Calculated properties

alpha-Si3N4 (space group P31c) / r²SCAN / atomic volume: 10 A^3/atom; vs expt.: volume = 10.49 Å³/atom (diffraction)
monoclinic ZnBe3I4Br4 (space group C2) / r2SCAN+rVV10 / atomic volume: 32 A^3/atom
orthorhombic Y2Ga3Ge3 (space group Amm2) / r2SCAN+rVV10 / atomic volume: 21 A^3/atom
orthorhombic AgPd3O3 (space group Pmm2) / r²SCAN / atomic volume: 13 A^3/atom
tetragonal Ti2In5 (space group P4/mbm) / r²SCAN / atomic volume: 22 A^3/atom
monoclinic TlCa2AsTe4 (space group Cm) / r²SCAN / atomic volume: 33 A^3/atom
orthorhombic Na2Ni3S4 (space group Fmmm) / r²SCAN / atomic volume: 18 A^3/atom
rhombohedral PtGeSe (space group R3) / r2SCAN+rVV10 / atomic volume: 18 A^3/atom; vs expt.: PtGeSe (Pca21): volume = 18.24 Å³/atom (diffraction)